Simulation summary

Ga₆NP₃Sb₂ in P3m1, on the lattice of Al6NP3Sb2 by r2SCAN meta-GGA (remark: doubtful) → density of states within about 0.4 eV of the Fermi level 0.063 states/eV per atom
SnPt₃S₂Se₆, freestanding sheet, +1.6% uniaxial strain along a shortest lattice vector by DFT (PBE) → transverse strain in the plane -0.368 %
ordered Ga₀.₅Al₀.₅Sb in P4̄m2, -2% biaxial strain in the (001) plane by RPBE (remark: without LO-TO splitting) → highest zone-center phonon frequency 322 cm⁻¹
ZnSiN2 in R3m by mBJ → calculated band gap 1.1 eV
AgBSi in P6₃/mmc by DFT (PBEsol) → density 5.909 g/cm³, mean distance to the nearest neighbour 2.264 Å, lattice constant a 3.431 Å, mean distance from the Ag site to its 12 nearest neighbours 2.831 Å
SnSSe, freestanding sheet by DFT-LDA → mean in-plane Young's modulus of the sheet 68.13 N/m
cubic Li3Bi in Fm-3m by HSE06 hybrid DFT → calculated band gap 0.8 eV [experimental value: band gap = 0.7 eV (thermal gap)]
Li4TaCo3O8 in R-3m, -1.5% uniaxial strain along [0001] by RPBE → net magnetic moment 0.6 μB per atom
matlockite (PbFCl) in P4/nmm, -3% biaxial strain in the (001) plane by DFT (PBE) (remark: without LO-TO splitting) → highest zone-center phonon frequency 287 cm⁻¹
Co₂Ni₂Al₃ in R3̄m by DFT (PBE) → density of states within about 0.2 eV of the Fermi level 1.096 states/eV per atom, spin polarisation near the Fermi level -44.95 %, largest spin moment on one atom 1.138 μB
VSe in Fm-3m, started as rocksalt by PET-OMat-S (machine-learned potential) (remark: not the ground state) → volume 19 Å³ per atom [experimental value: VSe (P63/mmc): volume = 16.59 Å³/atom (diffraction)]
AuLi₂AsS₄ in P4̄2m by HSE06 hybrid DFT → calculated band gap 1.2 eV
BaSnTi2O6 in Pmm2 by DFT (PBEsol) → lowest optical phonon at the zone centre (negative if imaginary) 80.21 cm⁻¹, mean electronic relative permittivity 6.293, long-wavelength refractive index (mean over directions) 2.509
Sc₃BBi in Pm3̄m by DFT (PBE) → lowest optical phonon at the zone centre (negative if imaginary) 106.6 cm⁻¹
fluorite ceria by r2SCAN meta-GGA → volume 13 Å³ per atom [experimental value: volume = 13.19 Å³/atom (295 K, diffraction)]
MoAl₂B₂ in Imm2 by PET-OMat-S (machine-learned potential) → formation energy 0.0 eV per atom
Rb₄TiSe₄ in P4̄3m by DFT (PBEsol) → static dielectric constant 8
RuCoVSi₆ in P3m1 by PET-OMat-S (machine-learned potential) → volume 14 Å³ per atom
InAlPAs in R3m, -2% biaxial strain in the (0001) plane by GFN1-xTB (tight binding) → energy relative to the unstrained cell 6.285 meV/atom, mean in-plane stress, positive in tension -2.236 GPa
Y₂OSe₂ in Pnma by DFT-LDA → calculated band gap 1.6 eV
AlB₃N₃As in Pmm2 by r2SCAN+D3(BJ) → calculated band gap 0.0 eV
tetragonal zirconium oxysulfide, +3% uniaxial strain along [110] by PW91 → hole mass (harmonic mean over directions) 0.501 m_e
ordered Si₀.₅Ge₀.₂₅Sn₀.₂₅ in P3m1, +1.5% biaxial strain in the (0001) plane by DFT (PBE) (remark: without LO-TO splitting) → highest zone-center phonon frequency 360 cm⁻¹
copper(I) telluride (Cu₂Te) in Imm2 by DFT-LDA → energy relative to the Fm-3m structure 32.48 meV/atom
Li₂VBiO₆ in R3, +1% biaxial strain in the (0001) plane by DFT (PBEsol) → volume 11 Å³ per atom
SrCaAsI in Pmm2 by DFT (PBEsol) → formation energy -1.2 eV per atom
InGa₃Al₂N₆ in Cm by r2SCAN meta-GGA → formation energy -0.9 eV per atom
V₂Nb₃Ta₂C₇ in R3m, -2% uniaxial strain along [0001] by DFT (PBEsol) → density of states within about 0.4 eV of the Fermi level 0.404 states/eV per atom, energy relative to the unstrained cell 5.355 meV/atom, uniaxial stress, positive in tension -8.513 GPa
ordered Sn₀.₂₅Ge₀.₇₅S in Pm by SevenNet-0 (machine-learned potential) (remark: doubtful: it includes the strain energy of another functional's geometry) → formation energy -0.3 eV per atom
nickel oxide (NiO) in R3̄m by r2SCAN meta-GGA → formation energy -1.2 eV per atom [experimental value: formation enthalpy = -239.7 kJ/mol (powder, 298 K, experimental value from Kubaschewski's thermochemical tables)]
Nb₃VO₈ in Cmmm by DFT (PBEsol) → net magnetic moment 0.3 μB per atom
Cu2NiAl in F-43m, at 10 GPa by DFT (PBEsol) → density of states within about 0.2 eV of the Fermi level 0.377 states/eV per atom, mean Fermi velocity 8.454 10⁵ m/s